Simulation summary

With PBEsol, we obtain for B6N5P in R3 (-2.4% biaxial strain in the (0001) plane) (remark: without LO-TO splitting) a maximum zone-center phonon frequency (no LO-TO splitting) of 1144 1/cm.
Calculations on Cd5S2Se2Te in I-4m2 (-1.5% uniaxial strain along [001]) with Stillinger-Weber (force field) (remark: without LO-TO splitting) yield a maximum zone-center phonon frequency (no LO-TO splitting) of 376 1/cm.
With SevenNet-l3i5 (machine-learned potential), we obtain for ordered AlAs0.5Sb0.5 in P-4m2 (+3% biaxial strain in the (001) plane, other dimensions held) (remark: without LO-TO splitting) a maximum zone-center phonon frequency (no LO-TO splitting) of 297 1/cm.
With PBEsol, we obtain for GaBAs2 in R3m (remark: without LO-TO splitting) a maximum zone-center phonon frequency (no LO-TO splitting) of 640 1/cm.
With PET-OMat-S+D3(BJ) (machine-learned potential), we obtain for SrGaGeH in P3m1 (+2% biaxial strain in the (10-10) plane) (remark: without LO-TO splitting) a maximum zone-center phonon frequency (no LO-TO splitting) of 1129 1/cm.
In the lab, NaNO3 (R-3c) shows a highest zone-centre phonon of 1384 cm⁻¹ (powder, film, micro-Raman). Calculations on nitratine (NaNO3) in R-3c (at 8 GPa) with PBEsol (remark: without LO-TO splitting) yield a maximum zone-center phonon frequency (no LO-TO splitting) of 1468 1/cm.
Calculations on In4PAs3 in I-42m with GFN1-xTB (tight binding) (remark: without LO-TO splitting) yield a maximum zone-center phonon frequency (no LO-TO splitting) of 324 1/cm.
Experimentally, unstrained Li2CO3 (C2/c) has a highest zone-centre phonon of 1468 cm⁻¹ (powder, ATR infrared spectroscopy). With PBEsol, we obtain for monoclinic Li2CO3 (+1.6% biaxial strain in the (001) plane) (remark: without LO-TO splitting) a maximum zone-center phonon frequency (no LO-TO splitting) of 1470 1/cm.
With PET-OMAD-S+D3(BJ) (machine-learned potential), we obtain for TaVO5 in Pmn2_1 (+1.6% biaxial strain in the (010) plane) (remark: without LO-TO splitting) a maximum zone-center phonon frequency (no LO-TO splitting) of 978 1/cm.
With PET-OMAD-S (machine-learned potential), we obtain for ordered Sn0.2Si0.8C in P3m1 (+0.8% biaxial strain in the (0001) plane) (remark: without LO-TO splitting) a maximum zone-center phonon frequency (no LO-TO splitting) of 889 1/cm.
With MEAM (force field), we obtain for Cu3Au-type TiPt3 (-1.2% biaxial strain in the (001) plane) (remark: without LO-TO splitting) a maximum zone-center phonon frequency (no LO-TO splitting) of 311 1/cm.
Calculations on KBiNb2O6 in P4/mmm with SevenNet-l3i5 (machine-learned potential) (remark: without LO-TO splitting) yield a maximum zone-center phonon frequency (no LO-TO splitting) of 641 1/cm.
With PET-OMAD-S+D3(BJ) (machine-learned potential), we obtain for CuPt-ordered In0.5Ga0.5Sb (remark: without LO-TO splitting) a maximum zone-center phonon frequency (no LO-TO splitting) of 212 1/cm.
In experiments on unstrained LiH (Fm-3m), the highest zone-centre phonon is 592 cm⁻¹ (zone-centre TO phonon). Calculations on rock-salt LiH (-1% uniaxial strain along [111]) with LDA (remark: without LO-TO splitting) yield a maximum zone-center phonon frequency (no LO-TO splitting) of 664 1/cm.
With PBE, we obtain for ordered Hg0.5Zn0.5Te in P-4m2 (remark: without LO-TO splitting) a maximum zone-center phonon frequency (no LO-TO splitting) of 157 1/cm.
With PW91, we obtain for IrCu in P4/mmm (remark: without LO-TO splitting) a maximum zone-center phonon frequency (no LO-TO splitting) of 247 1/cm.
Calculations on ordered In0.5Ga0.5P0.5As0.5 in Pmm2 (-0.75% biaxial strain in the (001) plane) with MACE-MPA-0+D3(BJ) (machine-learned potential) (remark: without LO-TO splitting) yield a maximum zone-center phonon frequency (no LO-TO splitting) of 326 1/cm.
Calculations on ZrSnS4 in P-3m1 with rVV10 (remark: without LO-TO splitting) yield a maximum zone-center phonon frequency (no LO-TO splitting) of 334 1/cm.
Calculations on ScTaO4 in I-4m2 with PBEsol (remark: without LO-TO splitting) yield a maximum zone-center phonon frequency (no LO-TO splitting) of 676 1/cm.
Calculations on ScCu2GaO4 in P-3m1 with LDA (remark: without LO-TO splitting) yield a maximum zone-center phonon frequency (no LO-TO splitting) of 777 1/cm.
With GFN1-xTB (tight binding), we obtain for ordered AgCl0.6I0.4 in Immm (remark: without LO-TO splitting) a maximum zone-center phonon frequency (no LO-TO splitting) of 183 1/cm.
Calculations on ordered Cd0.5Zn0.5S0.5Se0.5 in Pmm2 (+2.25% biaxial strain in the (100) plane, other dimensions held) with Stillinger-Weber (force field) (remark: without LO-TO splitting) yield a maximum zone-center phonon frequency (no LO-TO splitting) of 415 1/cm.
Calculations on K3SI in R3 with r²SCAN+D4 (remark: without LO-TO splitting) yield a maximum zone-center phonon frequency (no LO-TO splitting) of 229 1/cm.
With PBEsol, we obtain for ordered Hf0.25Zr0.75O2 in P-4m2 (remark: without LO-TO splitting) a maximum zone-center phonon frequency (no LO-TO splitting) of 651 1/cm.